Ag2Ga2Se3S (No. 5) was studied in the study of doping limits (r2SCAN, against HSE06's band edges), where its n-type doping limit below the conduction-band bottom equals 0.368 eV and its p-type doping limit above the valence-band top equals -0.16 eV.
Within r²SCAN, Ag16Ta15ReO48 (R-3) is found to have a magnetic moment of 0.00 μB/atom.
4H(b)-TaSe2 was studied in r2SCAN+rVV10, where its volume equals 22.0 Å³/atom. As measured, it has a volume of 21.67 Å³/atom (diffraction).
Within r²SCAN, the (10-11) surface plane of Nb4SiC3 MAX phase is found to have a surface energy of 2.08 J/m2.
Within r2SCAN+rVV10, the (001) surface plane of YBi15O24 (yttrium bismuth oxide) (No. 6) is found to have a surface energy of 0.61 J/m2.
Within r²SCAN, Co3CdN (cobalt cadmium nitride) (No. 221) is found to have a volume of 11.2 Å³/atom. Experiment gives it a volume of 11.34 Å³/atom (diffraction).
Within r²SCAN, ScCuAl (Amm2) is found to have a volume of 16.2 Å³/atom.
Within r2SCAN+U, TiNb3O6 (titanium niobium oxide) (No. 148) is found to have a magnetic moment of 0.00 μB/atom.